Co2 Cu1 O4 (I41/amd) / r2SCAN+U / enthalpy of formation -1.10 eV atom⁻¹
Ba1 Te3 (P-421m) / r2SCAN / enthalpy of formation -1.07 eV atom⁻¹
SnI2 (P42/mnm) / r2SCAN / enthalpy of formation -0.50 eV atom⁻¹; vs expt.: SnI2 (C2/m): formation enthalpy -143.5 kJ/mol (298 K)
Mn2GeTe4 olivine / r2SCAN / enthalpy of formation -0.34 eV atom⁻¹
Ga1 N6 P3 (P1) / r2SCAN / enthalpy of formation -0.44 eV atom⁻¹
Au3Ge5P6 (I-43m) / r2SCAN+rVV10 / enthalpy of formation -0.05 eV atom⁻¹
Cs1 I5 Pb2 (Cmmm) / r2SCAN+rVV10 / enthalpy of formation -0.96 eV atom⁻¹
Ba3 Sn1 Te1 (Pnma) / r2SCAN / enthalpy of formation -1.12 eV atom⁻¹
LiBaAgSiTe4 (I-4) / r2SCAN / enthalpy of formation -0.85 eV atom⁻¹
β-BiI (C2/m) / r2SCAN+rVV10 / enthalpy of formation -0.33 eV atom⁻¹; vs expt.: formation enthalpy -0.289 eV/atom (298 K)
CdBeTe2 (I-42d) / r2SCAN+rVV10 / enthalpy of formation -0.47 eV atom⁻¹
Ti6PtPb (Pm-3) / PBEsol / enthalpy of formation -0.38 eV atom⁻¹
BaY2ReIrH12 (R3m) / r2SCAN / enthalpy of formation -0.48 eV atom⁻¹
2H-MoTe2 / vdW-DF-cx / enthalpy of formation -0.27 eV atom⁻¹; vs expt.: MoTe2 (P21/m): formation enthalpy -84 kJ/mol, or -0.2902 eV/atom (powder, 298.15 K, quoted from O'Hare and Hope)
S6 Ta2 Zr1 (C2/m) / r2SCAN+rVV10 / enthalpy of formation -1.36 eV atom⁻¹
Ni2Ir3TaO12 (Cmmm) / r2SCAN / enthalpy of formation -1.36 eV atom⁻¹
Cs2 Hg1 Sn1 Te4 (Fddd) / r2SCAN+rVV10 / enthalpy of formation -0.71 eV atom⁻¹
Ir5 Li3 Ni1 Zn1 (Cm) / r2SCAN / enthalpy of formation -0.20 eV atom⁻¹
ordered AlSb0.5As0.5 (P-4m2) / r2SCAN+rVV10 / enthalpy of formation -0.39 eV atom⁻¹
Mn1 Ni5 O12 Ti2 (R3) / r2SCANh / enthalpy of formation -2.04 eV atom⁻¹
Bi4 Te1 (P-3m1) / PBEsol / enthalpy of formation -0.08 eV atom⁻¹
CH3BO2N2 (P21) / HSE06+D3 / enthalpy of formation -0.96 eV atom⁻¹
Ba5Co2N4 (P4/ncc) / r2SCAN / enthalpy of formation -0.58 eV atom⁻¹
CaV2O6 (I4/mmm) / HSE06 / enthalpy of formation -2.54 eV atom⁻¹; vs expt.: CaV2O6 (C2/m): formation enthalpy -2330 kJ/mol (298 K)
Rh2WO6 (P-31m) / r2SCAN+U / enthalpy of formation -1.47 eV atom⁻¹
Ba2 O6 Po1 Ti1 (R3) / HSE06 / enthalpy of formation -2.47 eV atom⁻¹
C6 Hf3 Ta7 (R-3m) / r2SCAN / enthalpy of formation -0.79 eV atom⁻¹
La4 Nd1 O3 (P63/mmc) / r2SCAN / enthalpy of formation -2.23 eV atom⁻¹
LaWB4 (Pbam) / HSE06 / enthalpy of formation -0.50 eV atom⁻¹
ordered Ge0.875Si0.125O2 (Immm) / HSE06 / enthalpy of formation -1.82 eV atom⁻¹
N6 Si4 Sn1 (P21/m) / r2SCAN / enthalpy of formation -0.98 eV atom⁻¹
La6Ni3Pd3P16S (P-43n) / r2SCAN / enthalpy of formation -1.09 eV atom⁻¹